## EuAg2Si2 in I4/mmm, No. 139
GGA-PBE results
largest atomic moment: 6.69 μB
magnetisation: 0.00 T
size of the spin polarisation at Fermi level: 0.0 %
lead of parallel spins over the best other order: -11 meV per magnetic atom

## TiCrGe in I4/mmm, No. 139
r2SCAN meta-GGA results
largest atomic moment: 2.81 μB
magnetisation: 0.00 T
size of the spin polarisation at Fermi level: 0.0 %
lead of parallel spins over the best other order: -281.1 meV per magnetic atom

## LiCu3Tc2O6 in P-1, No. 2
r2SCAN+rVV10 results
largest atomic moment: 1.25 μB
magnetisation: 0.00 T
lead of parallel spins over the best other order: -102 meV per magnetic atom

## BaGd2O2F4 in P-3m1, No. 164
GGA-PBE results
largest atomic moment: 6.78 μB
magnetisation: 0.00 T
lead of parallel spins over the best other order: -5 meV per magnetic atom

## MnSn2O6 in P-421m, No. 113
r2SCAN+U results
largest atomic moment: 2.62 μB
magnetisation: 0.00 T
lead of parallel spins over the best other order: -14 meV per magnetic atom

## TlFe2OCl5 in P4/mbm
r2SCAN+U+rVV10 results
largest atomic moment: 3.54 μB
magnetisation: 0.00 T
lead of parallel spins over the best other order: -312 meV per magnetic atom

## FeGaN2 in I-42d, No. 122
r2SCAN meta-GGA results
largest atomic moment: 3.38 μB
magnetisation: 0.00 T
lead of parallel spins over the best other order: -552 meV per magnetic atom

## Cd2CrOsO6 in R3, No. 146
r2SCAN meta-GGA results
largest atomic moment: 2.38 μB
magnetisation: 0.00 T
lead of parallel spins over the best other order: -34 meV per magnetic atom

## BaY2CoO5 in Immm, No. 71
r2SCAN+U results
largest atomic moment: 2.45 μB
magnetisation: 0.00 T
lead of parallel spins over the best other order: -58 meV per magnetic atom

## CeSnF7 in P21, No. 4
r2SCAN+U results
remark: the magnetic order is undecided
largest atomic moment: 0.94 μB
magnetisation: 0.08 T
lead of parallel spins over the best other order: -1 meV per magnetic atom

## NpTcB4 in Pbam
r2SCAN meta-GGA results
remark: the magnetic order is undecided
largest atomic moment: 3.01 μB
magnetisation: 0.57 T
size of the spin polarisation at Fermi level: 65 %

## Cr3TeCl7 in P3m1, No. 156
r2SCAN+rVV10 results
largest atomic moment: 2.82 μB
magnetisation: 0.00 T
lead of parallel spins over the best other order: -4.2 meV per magnetic atom

## KFeO2 in P41212, No. 92
r2SCAN+U results
largest atomic moment: 3.68 μB
magnetisation: 0.00 T
lead of parallel spins over the best other order: -319 meV per magnetic atom
lab value: KFeO2 (Pbca): ordered moment = 3.91 μB (for Fe, neutron powder diffraction)

## Eu2NBr in P-3m1, No. 164
r2SCAN meta-GGA results
remark: the magnetic order is undecided
largest atomic moment: 6.66 μB
magnetisation: 1.83 T
size of the spin polarisation at Fermi level: 100 %
lead of parallel spins over the best other order: 3 meV per magnetic atom

## Na3Fe2O6 in P1, No. 1
r2SCAN meta-GGA results
remark: the magnetic order is undecided
largest atomic moment: 3.03 μB
magnetisation: 0.09 T
lead of parallel spins over the best other order: -68 meV per magnetic atom

## RuOF3 in Immm, No. 71
r2SCAN meta-GGA results
largest atomic moment: 1.19 μB
magnetisation: 0.00 T
lead of parallel spins over the best other order: -235 meV per magnetic atom

## La2MnCo3Si4 in C222, No. 21
r2SCAN meta-GGA results
largest atomic moment: 3.06 μB
magnetisation: 0.05 T
size of the spin polarisation at Fermi level: 4 %
lead of parallel spins over the best other order: 7 meV per magnetic atom

## Ra2UZrO6 in Fm-3m, No. 225
r2SCAN+U results
largest atomic moment: 1.66 μB
magnetisation: 0.00 T
lead of parallel spins over the best other order: -1 meV per magnetic atom

## Sr2Pb2CoO7 in P-421m
r2SCAN meta-GGA results
largest atomic moment: 2.65 μB
magnetisation: 0.00 T
size of the spin polarisation at Fermi level: 0.0 %
lead of parallel spins over the best other order: -12.4 meV per magnetic atom

## Y2MgRu3 in R-3m
r2SCAN meta-GGA results
remark: the magnetic order is undecided
largest atomic moment: 0.83 μB
magnetisation: 0.21 T
size of the spin polarisation at Fermi level: 4 %
lead of parallel spins over the best other order: 1 meV per magnetic atom

## FeBr3 in P1, No. 1
GGA-PBE results
largest atomic moment: 3.55 μB
magnetisation: 0.18 T
lead of parallel spins over the best other order: -166 meV per magnetic atom
lab value: FeBr3 (R-3): ordered moment = 4.9 μB (single crystal, for Fe, 4.8 K, single-crystal neutron diffraction)

## LiMnO2 in P21/m, No. 11
r2SCAN+U+rVV10 results
largest atomic moment: 3.29 μB
magnetisation: 0.00 T
lead of parallel spins over the best other order: -79 meV per magnetic atom
lab value: LiMnO2 (Pmmn): ordered moment = 3.69 μB (for Mn, 11 K, neutron powder diffraction)

## BaCoGe2O6 in I4/m
r2SCAN+U results
largest atomic moment: 2.53 μB
magnetisation: 0.00 T
lead of parallel spins over the best other order: -1 meV per magnetic atom

## CrCl in C2/m, No. 12
r2SCAN+rVV10 results
largest atomic moment: 3.34 μB
magnetisation: 0.00 T

## K3CrF6 in P21/c, No. 14
r2SCAN+U results
remark: the magnetic order is undecided
largest atomic moment: 2.41 μB
magnetisation: 0.22 T
lead of parallel spins over the best other order: 0.0 meV per magnetic atom

## K2MnCrO4 in I-4, No. 82
r2SCAN meta-GGA results
largest atomic moment: 3.82 μB
magnetisation: 0.28 T

## Ti6Co8Ni8Si7 in Fm-3m
r2SCAN meta-GGA results
largest atomic moment: 0.77 μB
magnetisation: 0.00 T
size of the spin polarisation at Fermi level: 0.0 %
lead of parallel spins over the best other order: -11 meV per magnetic atom

## MnCoRhAs in F-43m, No. 216
r2SCAN meta-GGA results
largest atomic moment: 3.73 μB
magnetisation: 1.31 T
size of the spin polarisation at Fermi level: 85 %
lead of parallel spins over the best other order: 198.1 meV per magnetic atom

## Sr2CoGe2O7 in P-421m, No. 113
r2SCAN+U results
remark: the magnetic order is undecided
largest atomic moment: 2.50 μB
magnetisation: 0.00 T
lead of parallel spins over the best other order: -3 meV per magnetic atom
lab value: ordered moment = 2.81 μB (for Co, 2.5 K, neutron powder diffraction), saturation moment per atom = 0.275 μB (in a saturating field, along c, 1.4 K, pulsed-field magnetization)

## K2CoO3 in Cmcm
HSE06 hybrid DFT results
largest atomic moment: 2.97 μB
magnetisation: 0.00 T
lead of parallel spins over the best other order: -263 meV per magnetic atom

## Mn3Pt2Te6I2 in P-3m1, No. 164
r2SCAN+rVV10 results
remark: the magnetic order is undecided
largest atomic moment: 4.54 μB
magnetisation: 0.15 T
lead of parallel spins over the best other order: -221 meV per magnetic atom

## 1T-VI2
r2SCAN meta-GGA results
largest atomic moment: 2.67 μB
magnetisation: 0.00 T
lead of parallel spins over the best other order: -4 meV per magnetic atom